DD-RSH-CAM with spin-orbit coupling run on 1T-hafnium disulphide (No. 164) finished: calculated band gap = 2.07 eV [measured: band gap = 2.01 eV (CdI2-type layered hexagonal, single crystal, 300 K, optical absorption)]